First-principles data

| Formula | Symmetry | System | experiment | Functional | Result |
|---|---|---|---|---|---|
| Co2RuNi2Al5 | P4mm | - | - | N12 | average volume per atom 12 Å3/atom |
| ZnCoS2 | P-4m2 | - | - | r²SCAN+rVV10 | heat of formation -0.5 eV atom⁻¹ |
| Zr2Nb2Ta4SiGe3 | I4mm | uniaxial ε_[001] = +1.6%, ε⊥ = 0 | - | r²SCAN | calculated band gap Eg 0.0 eV |
| PbNiC2O6 | R-3m | external pressure of 5 GPa | - | r²SCAN | orientationally averaged effective hole mass (harmonic average) 3.074 m_0; largest atomic spin magnetic moment 1.719 Bohr magnetons |
| GeAs4STe6 | P-3m1 | - | - | LDA | calculated band gap Eg 0.3 eV |
| Sc2VPO8 | Amm2 | - | ScV0.5P0.5O4 (alloy, I41/amd): band gap 3.46 eV (295 K, diffuse reflectance) | HSE | calculated smallest direct gap 4.778 eV |
| HfNbZn6 | P4/mmm | - | - | HSE | heat of formation -0.2 eV atom⁻¹ |
| Ru3Al2Co7 | P3m1 | - | - | GGA-PBEsol | DOS near EF (about ±0.4 eV) 1.030 states/eV per atom; spin polarisation of the electronic states near the Fermi level -22.69 %; largest atomic spin magnetic moment 1.740 Bohr magnetons |